Calculated properties

[DFT (LDA)] alpha-Ti (P63/mmc), -0.5% uniaxial strain along [11-20]: calculated band gap = 0.00 eV; vs observed: unstrained Ti (P63/mmc): band gap = 0 eV (a metal, no gap)
[hybrid DFT (HSE06)] MoSi2-type PdZr2, +4.5% shear strain between [110] and [001] (remark: without LO-TO splitting): highest zone-center phonon = 236 cm⁻¹
[hybrid DFT (HSE06)] Al2GaIn3N6 (P3m1, no. 156), +1.2% biaxial strain in the (0001) plane: strain normal to the (0001) plane = -0.718 %
[DFT (r2SCAN)] t-zirconium(IV) oxide: volume = 11.3 Å³ per atom; vs observed: volume = 11.13 Å³/atom (diffraction)
[DFT (r2SCAN)] CsLaSSe (R3m, no. 160) (remark: without LO-TO splitting): highest zone-center phonon = 217 cm⁻¹
[optPBE-vdW] Al2GeTe (I-42d, no. 122): elastic Debye temperature = 299.7 K
[r2SCAN+D4] Br4K3Rb (Cmmm, no. 65): electron effective mass = 0.39 electron masses
[HSE06+D3(BJ)] Pt3S3Se2Te (Cm, no. 8): formation energy = -0.48 eV per atom
[DFT (r2SCAN)] Cr4Mg (P-1, no. 2): lattice constant a = 2.847 Å, lattice constant b = 4.888 Å, lattice constant c = 4.890 Å, density = 6.183 g/cm³, mean distance to the nearest neighbour = 2.489 Å, mean distance from Mg to its 14 nearest neighbours = 2.735 Å
[OFR2] dimanganese nitride (P6_3/mmc, no. 194), +1.2% biaxial strain in the (0001) plane: volume = 8.7 Å³ per atom
[hybrid DFT (HSE06)] S3Sc2SeZn (Cm, no. 8), on the lattice of ZnGa2SeS3: calculated smallest direct gap = 2.775 eV
[optB88-vdW] Ge3Sn2 (R3m, no. 160) (remark: doubtful: it includes the strain energy of another functional's geometry): formation energy = 0.05 eV per atom
[HSEsol] Mg2ZnO3 (I4/mmm), -1.6% uniaxial strain along [001]: calculated band gap = 4.31 eV
[vdW-DF] KCdP (P63/mmc): calculated smallest direct gap = 0.180 eV
[DFT (r2SCAN)] Ag2CsO8P2Sc (P-3m1, no. 164): electron effective mass = 0.47 electron masses
[DFT (LDA)] AlAuBa2 (Amm2, no. 38), on the lattice of Ba2MgAu: density of states within about 0.2 eV of the Fermi level = 0.871 states/eV per atom, mean Fermi velocity = 2.869 10⁵ m/s
[DFT (PBEsol)] Cs2O8PbSe2 (R-3m, no. 166): bulk modulus = 33 GPa
[SevenNet-0 (machine-learned potential)] As2CaLaPt2 (P-3m1, no. 164): bulk modulus = 74 GPa
[DFT (PBEsol)] BiGaInN (Pm, no. 6): formation energy = 0.03 eV per atom
[rMS-RPBEl] 1T-nickel ditelluride: volume = 22.1 Å³ per atom; vs observed: volume = 22.94 Å³/atom (diffraction)
[DFT (r2SCAN)] pyrite-type ruthenium(IV) sulfide (Pa-3, no. 205): bulk modulus = 183 GPa
[DFT (PBEsol)] Ir4Ni (R-3m, no. 166), -3% biaxial strain in the (0001) plane: lowest optical phonon at the zone centre (negative if imaginary) = 67.81 cm⁻¹
[vdW-DF] aluminium monoxycarbide (R-3m, no. 166), +2% biaxial strain in the (11-20) plane: volume = 10.7 Å³ per atom
[hybrid DFT (HSE06)] Bi2Mg2Sr (I4/mmm, no. 139), +2% biaxial strain in the (001) plane: energy relative to the unstrained cell = 5.812 meV/atom, mean in-plane stress, positive in tension = 1.443 GPa